Simulation summary

SnTiSr2O6 (P4/mmm) / WC / average volume per atom 12.8 Å^3/atom
L10 ZnPt (P4/mmm), +2% biaxial strain in the (001) plane / DFT (LDA) (remark: doubtful) / strain-induced change in total energy 4.689 meV atom⁻¹ / average in-plane stress (tensile positive) 3.788 GPa
ZnCdMg2Se4 (C2/m) / DFT-PBEsol / formation energy -0.82 eV/atom
SbVSe4, free-standing 2D crystal, -0.8% uniaxial strain in its plane, at right angles to a shortest lattice vector / DFT-PBEsol / lateral strain ε_lat (in-plane) 0.810 %
PbTaSe2 (P-6m2) / DFT-PBEsol / average volume per atom 23.7 Å^3/atom; vs experiment: volume = 23.96 Å³/atom (diffraction)
ZnMgSe2 (R-3m) / PET-MAD-S 1.6 (machine-learned potential) (remark: without LO-TO splitting) / highest optical phonon frequency at Γ 276 cm-1
Tl12NFBr8 (P4/m), +4.5% shear strain between [001] and [100] / HSE06@PBE / computed band gap E_g 1.70 eV
Hf2ScKO6 (Amm2) / DFT-PBE / harmonic mean of the directional hole effective masses 1.765 m_0
GeBi2Sb2S7 (P3m1) / HSE06@PBE / computed lowest direct band-gap energy E_dir 0.956 eV
InAuS3 (C2/c) / PBE+D3(BJ) / harmonic mean of the directional hole effective masses 0.988 m_0
Ta6ZrC7 (R-3m), at 8 GPa / DFT-PBEsol / average volume per atom 10.9 Å^3/atom
PtRuCo2Si8 (Pmm2) / PET-OMat-S (machine-learned potential) / formation energy -0.41 eV/atom
SnAsSe3, free-standing 2D crystal / DFT-PBEsol / electron affinity (EA) 4.49 eV
AlIn2As2Sb (P3m1) / DFT (r2SCAN) / formation energy -0.33 eV/atom
Ni10ZrCa (P6/mmm) / DFT-PBE / crystallographic density D_x 7.485 g/cm^3 / average nearest-neighbor distance 2.474 angstrom / unit cell dimension a 4.816 angstrom / unit-cell edge length c 7.933 angstrom / average distance from the Ca site to its 18 nearest neighbors 3.014 angstrom
TiZrBa2O6 (P4/mmm), -1.5% biaxial strain in the (110) plane / DFT (r2SCAN) (remark: doubtful: the result may have an error that comes from the set-up or the analysis) / average electron effective mass 0.69 m_0